DFT results

According to PBE+D3(BJ), trigonal Pt3SSe5 (#156) (-0.5% uniaxial strain parallel to [11-20]) has a volume of 19 Å³/atom.
According to PET-OMat-S (machine-learned potential), orthorhombic NiPdGe2 (#31) (-2.4% uniaxial strain parallel to [010]) has a volume of 15 Å³/atom.
At the LAK level, orthorhombic NbTaNa2O6 (#25) shows a volume of 13 Å³/atom.
At the AM05 level, WO3 (Pm-3m) (-0.5% biaxial strain in the (001) plane) shows a volume of 14 Å³/atom. When unstrained WO3 (P21/c) is measured, the volume is 13.24 Å³/atom (diffraction).
At the DFT (LDA) level, orthorhombic Si2GeO6 (#21) shows a volume of 14 Å³/atom.
According to DFT (LDA), orthorhombic ordered Ge0.5Si0.5O2 (#31) has a volume of 8 Å³/atom.
According to DFT (PBEsol), spinel Fe2NiS4 has a volume of 14 Å³/atom.
According to PET-OMAD-S (machine-learned potential), cubic CuAl (#221) (at 6 gigapascals) has a volume of 12 Å³/atom. Measurements on CuAl (C2/m) at ambient pressure find a volume of 14.03 Å³/atom (diffraction).
According to DFT (PBEsol), LiSr2Ge3 (Pnnm) (-3% uniaxial strain along [010]) has a volume of 24 Å³/atom.
At the SevenNet-l3i5 (machine-learned potential) level, monoclinic SnGeSi4O12 (#5) (-0.8% (001) biaxial strain) shows a volume of 14 Å³/atom.
At the MACE-MPA-0 (machine-learned potential) level, TiCo (P-6m2) shows a volume of 14 Å³/atom.
According to MACE-MPA-0 (machine-learned potential), hexagonal SrBaGe2S6 (#187) has a volume of 24 Å³/atom.
According to DFT (PBEsol), tetragonal LuTaO4 (lutetium tantalate) (#115) (at 2.5 gigapascals) has a volume of 11 Å³/atom. Experiment gives LuTaO4 (P2/c) at ambient pressure a volume of 11.92 Å³/atom (diffraction).
At the DFT (PBEsol) level, rhombohedral HfPbLa2O6 (#148) shows a volume of 16 Å³/atom.
At the SevenNet-l3i5 (machine-learned potential) level, monoclinic GaAlIn2N4 (#6) shows a volume of 14 Å³/atom.
According to rSCAN, trigonal In3PAs2 (#156) has a volume of 28 Å³/atom.
At the EAM (force field) level, W2CuAl5 (P4/mmm) (-0.8% uniaxial strain along [100]) shows a volume of 16 Å³/atom.
According to DFT (PBE), TlFeO3 (R-3c) has a volume of 11 Å³/atom. When TlFeO3 (Pnma) is measured, the volume is 11.28 Å³/atom (diffraction).
At the DFT (PBEsol) level, CuAu-I ordered In0.5Ga0.5As (#115) shows a volume of 25 Å³/atom.
At the DFT (r2SCAN) level, rhombohedral Sc2PbB2O7 (#155) (-2% uniaxial strain parallel to [0001]) shows a volume of 17 Å³/atom.
At the PET-OMat-S (machine-learned potential) level, rhombohedral VTiSi (#160) (at 6 gigapascals) shows a volume of 15 Å³/atom.
According to MACE-MPA-0 (machine-learned potential), 24R-silicon carbide (#160) (+1.2% (0001) biaxial strain) has a volume of 11 Å³/atom. In the lab, unstrained SiC (24-layer polytype, R3m) shows a volume of 10.37 Å³/atom (diffraction).
According to CHGNet 0.3.0 (machine-learned potential), ZrSnSi2O8 (Immm) has a volume of 10 Å³/atom.
At the PET-MAD-S 1.6 (machine-learned potential) level, Hf3CN2 (P-3m1) (-1.6% biaxial strain in the (0001) plane) shows a volume of 12 Å³/atom.
According to PET-OMat-S (machine-learned potential), silicon-II has a volume of 15 Å³/atom. Experiment gives Si (Fd-3m) a volume of 20.02 Å³/atom (298 K, diffraction).
At the DFT (PBEsol) level, tetragonal ordered Sr0.5Ca0.5O (#123) shows a volume of 15 Å³/atom.
At the DFT (LDA) level, rhombohedral Zn5Cd2S6Se (#160) shows a volume of 21 Å³/atom.
According to SevenNet-0 (machine-learned potential), orthorhombic ordered Sn0.25Si0.75O2 (#65) (chemically ordered, Cmm2) has a volume of 9 Å³/atom.
At the LAK level, Co2Ni3Si10 (I4/mmm) (at 6 GPa) shows a volume of 13 Å³/atom.
At the vdW-DF level, PbCl2-type stannous chloride (+1.5% (100) biaxial strain) shows a volume of 30 Å³/atom. In experiments on unstrained SnCl2 (Pnma), the volume is 26.49 Å³/atom (diffraction).
At the PET-MAD-S 1.6 (machine-learned potential) level, tetragonal CuS (copper(II) sulfide) (#131) (+3% (001) biaxial strain) shows a volume of 18 Å³/atom. In the lab, unstrained CuS (P63/mmc) shows a volume of 17.01 Å³/atom (diffraction).
According to DFT (PBE), Pb2TeS (P4/mmm) has a volume of 31 Å³/atom.